Simulation summary

DFT (PBE) gives TiSiN (I-4m2, No. 119) a volume of 11.4 Å³ per atom.
CHGNet 0.3.0 (machine-learned potential) gives Ru5NbAl4 (P4/m, No. 83) a volume of 14.0 Å³ per atom.
r2SCAN+rVV10 predicts that InBN2 (P-3m1, No. 164) has a volume of 13.7 Å³ per atom.
PBEsol+D3 gives InTlPAs (Pmm2, No. 25) a volume of 27.0 Å³ per atom.
SevenNet-0 (machine-learned potential) gives AlGaAu (F-43m, No. 216) (ε_biax = +3% in the (001) plane) a volume of 19.4 Å³ per atom.
EAM (force field) gives NiCoFe (I4mm, No. 107) a volume of 11.2 Å³ per atom.
MACE-MPA-0+D3(BJ) (machine-learned potential) gives Sc2MgSiO6 (P-6m2, No. 187) a volume of 10.7 Å³ per atom.
DFT (PBEsol) predicts that ordered Sn0.5GeSi1.5N4 (C2, No. 5) (ε_biax = +2% in the (001) plane) has a volume of 11.3 Å³ per atom.
MACE-MPA-0 (machine-learned potential) predicts that TiHfCN (R3m) (+3.6% uniaxial strain along [1-100]) has a volume of 11.2 Å³ per atom.
Experiment gives unstrained MnCuO2 (C2/m) a volume of 11.38 Å³/atom (diffraction). vdW-DF-cx gives MnCuO2 (P-1, No. 2) (ε_biax = +1.2% in the (100) plane) a volume of 11.3 Å³ per atom.
DFT (PBE) predicts that ordered Hf0.25Zr0.5Ti0.25O2 (Pm, No. 6) has a volume of 20.2 Å³ per atom.
DFT (PBEsol) gives Al3AsSb2 (I-4m2, No. 119) a volume of 27.1 Å³ per atom.